How well do first-principles methods describe cuprite (Cu2O)?

Young's modulus: experiment: 30.12 GPa (cuprite, 293 K); 30.1 GPa | calculated: WC 6.21 GPa; PBEsol 16.63 GPa; PBEsol+SOC 16.16 GPa; LDA 11.4 GPa; r2SCAN 22 GPa; PET-MAD-S 1.6 (machine-learned potential) 27.41 GPa; CHGNet 0.3.0 (machine-learned potential) 4.98 GPa; r²SCAN+D3(BJ) 10.06 GPa; HSE06 33 GPa; PBE 23.6 GPa; RPBE 26.55 GPa; PBE+D3(BJ) 14.46 GPa; r²SCAN+rVV10 18 GPa; PET-OMAD-S (machine-learned potential) 11.63 GPa
Poisson's ratio: experiment: 0.454 (single crystal, ultrasonic) | calculated: r2SCAN 0.472; PBE+U 0.461; LDA 0.486; r²SCAN+D3(BJ) 0.487; PET-OMAD-S (machine-learned potential) 0.484; CHGNet 0.3.0 (machine-learned potential) 0.494; PBE 0.464; r²SCAN+rVV10 0.486; rev-vdW-DF2 0.47; PBE+D3(BJ) 0.479; PBEsol+SOC 0.479; revPBE 0.48; PBEsol 0.479; PET-MAD-S 1.6 (machine-learned potential) 0.464
Highest zone-center phonon (calculated without LO-TO splitting): experiment: 605 cm⁻¹ (cuprite, single crystal, infrared reflectance with Kramers-Kronig transformation); 79 meV, or 637 cm⁻¹ (Γ4- (Γ15-) mode) | calculated: MACE-MPA-0+D3(BJ) (machine-learned potential) 631.7 cm⁻¹; PET-OMat-S+D3(BJ) (machine-learned potential) 660 cm⁻¹; PET-OMat-S (machine-learned potential) 617.7 cm⁻¹; SevenNet-0+D3(BJ) (machine-learned potential) 614.9 cm⁻¹; WC 660.3 cm⁻¹; RPBE 581.6 cm⁻¹; HSE06 627.2 cm⁻¹; PBE 610.1 cm⁻¹; PBE+D4 640.9 cm⁻¹; PBE+D3 644.2 cm⁻¹; LDA 684.6 cm⁻¹; r2SCAN 646.2 cm⁻¹; PBE+D3(BJ) 638.7 cm⁻¹; PBEsol 653.8 cm⁻¹
Static dielectric constant: experiment: 7.5 (at 100 Hz to 100 kHz) | calculated: r2SCAN 9.17; HSE06 7.1
Lattice thermal conductivity at 300 K: experiment: 0.0558 W/(cm K), or 5.58 W/(m K) (thermal conductivity, 299.6 K, 99.96% pure, large single crystal); 5.6 W/(m K) (thermal conductivity, single crystal, 300 K) | calculated: Boltzmann equation in the hybrid HSE06, by the Boltzmann equation in HSE06 8.02 W/(m K); PET-MAD-S 1.6 (machine-learned potential) 4.4 W/(m K); Boltzmann equation in r²SCAN 3.86 W/(m K); Boltzmann equation in PET-MAD, on a structure that the potential relaxed and DFT didn't, by the Boltzmann equation in a learned potential 4.26 W/(m K); Boltzmann equation in r²SCAN+rVV10 3.48 W/(m K); r2SCAN 3.8 W/(m K)
Electronic dielectric constant: experiment: 6.46; 6.5 (cubic); 6.25; 6.2 (298 K) | calculated: HSE06 6.25; r2SCAN 8.31; r²SCAN shifted to the HSE06 gap 6.7
C12: experiment: 100.3 GPa (pulse-echo); 105 GPa; 108.6 GPa (cuprite, 293 K) | calculated: PBE 104.8 GPa; r2SCAN 121.3 GPa; PBEsol 125.1 GPa; rigid-ion Morse (force field) 113.9 GPa; PET-OMAD-S (machine-learned potential) 124.3 GPa; RPBE+D3 97.11 GPa; PET-OMat-S (machine-learned potential) 111 GPa; r²SCAN+D3(BJ) 125.7 GPa; SevenNet-0 (machine-learned potential) 105.8 GPa; RPBE 98.52 GPa; LDA+U 124.7 GPa; LDA 141.5 GPa; CHGNet 0.3.0 (machine-learned potential) 137.8 GPa; PBEsol+D3 130.4 GPa
C44: experiment: 12.14 GPa (293 K, ultrasonic pulse echo); 10.9 GPa (4 K, ultrasonic pulse echo); 13.6 GPa (cuprite, 293 K) | calculated: WC -8.14 GPa; AM05 -6.93 GPa; RPBE 9.4 GPa; PBE 6.51 GPa; SevenNet-0+D3(BJ) (machine-learned potential) -12.72 GPa; PBEsol 4.64 GPa; LDA 2.33 GPa; rigid-ion Morse (force field) 19.63 GPa; MACE-MPA-0 (machine-learned potential) 6.95 GPa; PET-OMat-S (machine-learned potential) 4.15 GPa; r²SCAN+rVV10 2.54 GPa; LDA+U -1.72 GPa; r2SCAN 6.49 GPa; CHGNet 0.3.0 (machine-learned potential) 0.68 GPa
Thermal expansion at 300 K: experiment: 0.93 10⁻⁶/K (cuprite, 313 K); 0.23 10⁻⁶/K (283 K) | calculated: r2SCAN -0.7 10⁻⁶/K
Debye temperature: experiment: 188 K (cuprite, 298 K); 181 K (from elastic constants); 182 K (298 K, from Debye-Waller factor, using heavy-atom mass only, X-ray diffraction) | calculated: PBEsol 137.7 K; PBEsol+SOC 136.2 K; revPBE 119 K; PBE+D3(BJ) 129.9 K; PET-OMAD-S (machine-learned potential) 115.5 K; r2SCAN 158.3 K; CHGNet 0.3.0 (machine-learned potential) 75.85 K; r²SCAN+D4 149.1 K; RPBE 178.5 K; PBE+U 99.07 K; optB88-vdW 115.4 K; PBE 166.9 K; WC 84.35 K; LDA 109.2 K